Simulation summary

Q: What does PBE+D3(BJ) give for hexagonal MoNbS3Se (P-6m2)?
A: The volume is 19 Å³/atom.

Q: What does LDA give for rhombohedral Li2O6TaV (R3)?
A: The density is 5.930 g/cm³, the mean NN distance is 1.848 Å, the lattice constant a is 4.983 Å, the lattice parameter c is 13.35 Å and the mean V-site bond distance (CN = 6) is 1.880 Å.

Measurements on PbTiO3 (P4mm) find a bulk modulus of 81.56 GPa.
Task: estimate the LDA result for cubic lead titanate (Pm-3m) (Pmmm initial structure).
Answer: bulk modulus B 207 GPa

Task: estimate the PBE result for cubic CuSn3 (Pm-3m).
Answer: volume 24 Å³/atom

Task: estimate the r2SCAN result for tetragonal BLiSe4Si (I-4).
Answer: directional harmonic mean hole mass ⟨1/mh*⟩⁻¹ 0.514 m₀

Q: What does r2SCAN+rVV10 give for tetragonal CdO3PbZn (P4mm)?
A: The E_f is -1.1 eV atom⁻¹.

Task: estimate the PW91 result for SiGe (R-3m) (-0.75% biaxial strain in the (0001) plane).
Answer: directional harmonic mean hole mass ⟨1/mh*⟩⁻¹ 0.091 m₀, energy relative to the unstrained structure 1.478 meV/atom and half-trace of the in-plane stress tensor (compression negative) -1.410 GPa

Q: What does r2SCAN give for In3GaTe4 (I422) (-3% biaxial strain in the (110) plane)?
A: The volume is 31 Å³/atom.

Task: estimate the rigid-ion Morse (force field) result for tetragonal Ba2O6SnTi (P4/mmm) (+1.6% (001) biaxial strain).
Answer: energy relative to the unstrained structure 5.321 meV/atom and half-trace of the in-plane stress tensor (compression negative) 3.861 GPa

Q: What does PBEsol give for cubic Ag2CdSn (Fm-3m)?
A: The density is 9.405 g/cm³, the mean NN distance is 2.948 Å, the lattice constant a is 6.808 Å and the mean Cd-site bond distance (CN = 8) is 2.948 Å.

Task: estimate the PBEsol result for IrPtNiAl3 (P4mm).
Answer: E_f -0.8 eV atom⁻¹

Task: estimate the PBEsol result for SrPbTi2O6 (P4/mmm).
Answer: frequency of the lowest Γ-point optical mode (negative values denote imaginary frequencies) -124.7 cm⁻¹

Measurements on WN (phase not stated) find a Young's modulus of 390 GPa (single crystal).
Task: estimate the PBE result for hexagonal tungsten mononitride (P63mc).
Answer: mean density of states in a window of roughly ±0.2 eV centred on EF 0.700 states/eV per atom, Fermi velocity averaged over the Fermi surface 3.897 10⁵ m/s, G_VRH 71.12 GPa, Young's modulus (Voigt–Reuss–Hill average) 197.8 GPa, single-crystal elastic constant C11 352.9 GPa and single-crystal elastic constant C12 241.9 GPa

Q: What does r2SCAN give for HfZrW2P4 (Pmm2) (-2.25% biaxial strain in the (010) plane) (remark: doubtful)?
A: The mean density of states in a window of roughly ±0.2 eV centred on EF is 0.115 states/eV per atom.

Task: estimate the PBEsol result for orthorhombic HfO6Pb2Ti (Pmm2) (remark: doubtful).
Answer: me* 1.04 m₀

Q: What does PBEsol give for hexagonal iron telluride?
A: The magnetic moment is 0.7 μB/atom.

Experiment gives InN (P63mc) a volume of 15.39 Å³/atom (diffraction).
Task: estimate the PBE result for rock-salt indium nitride (Fm-3m).
Answer: volume 13 Å³/atom

Q: What does HSE06@PBE give for GeSi2O6 (C222) (-1.5% biaxial strain in the (001) plane)?
A: The calculated minimum direct band gap is 6.438 eV.

Task: estimate the HSE03 result for Pb2ZrTiO6 (Imm2) (+2.25% shear strain between [001] and [010]).
Answer: calculated E_gap 3.6 eV

Q: What does PET-OMat-S (machine-learned potential) give for hexagonal N2VW (P63/mmc) (remark: without LO-TO splitting)?
A: The highest Γ-point phonon frequency is 666 cm⁻¹.

In experiments on unstrained B2O6SnSr (R-3), the volume is 11.82 Å³/atom (diffraction).
Q: What does PBE give for dolomite-type B2O6SnSr (R-3) (+2% (0001) biaxial strain)?
A: The volume is 13 Å³/atom.

Task: estimate the r2SCAN+D4 result for rhombohedral Al4AsP3 (R3m).
Answer: calculated E_gap 1.6 eV

Task: estimate the GFN1-xTB (tight binding) result for trigonal titanium dioxide (P3221) (+1.6% (0001) biaxial strain).
Answer: energy relative to the unstrained structure 1.589 meV/atom and half-trace of the in-plane stress tensor (compression negative) 0.945 GPa

Task: estimate the r2SCAN result for TiGeO4 (Cmmm) (on the lattice of SnGeO4).
Answer: calculated minimum direct band gap 1.346 eV

Experiment gives KO4I (I41/a) a volume of 17.49 Å³/atom (diffraction).
Task: estimate the LDA result for KO4I (I41/a).
Answer: volume 16 Å³/atom

Task: estimate the PBE result for CaCuS2 (P4/mmm).
Answer: volume 20 Å³/atom

Q: What does LDA give for rhombohedral AlC3RuTi5 (R3m) (uniaxial strain ε = +1% along [0001])?
A: The mean density of states in a window of roughly ±0.2 eV centred on EF is 0.441 states/eV per atom, the energy relative to the unstrained structure is 1.238 meV/atom and the uniaxial stress (+ tensile, − compressive) is 3.094 GPa.

Task: estimate the GLLB-SC result for ZrSi7C8 (P3m1).
Answer: directional harmonic mean hole mass ⟨1/mh*⟩⁻¹ 0.429 m₀

Q: What does PBE give for tetragonal CdMg2S4Zn (I-42m) (-1.2% (001) biaxial strain)?
A: The εzz (z normal to the (001) plane) is 1.623 %.

Task: estimate the PBE result for C54 TiSi2 (Fddd) (-1.2% uniaxial strain along [010]).
Answer: longest Si–X distance (X = first-shell neighbor) 2.793 Å and mean transverse strain ε_trans 0.081 %

Q: What does r2SCAN give for Sc2LuAlO6 (R3) (on the lattice of Sc2BiAlO6)?
A: The calculated minimum direct band gap is 4.878 eV.

Measurements on SiC (P3m1) find a volume of 10.34 Å³/atom (diffraction).
Q: What does PET-OMAD-S (machine-learned potential) give for 15R-silicon carbide (R3m)?
A: The volume is 10 Å³/atom.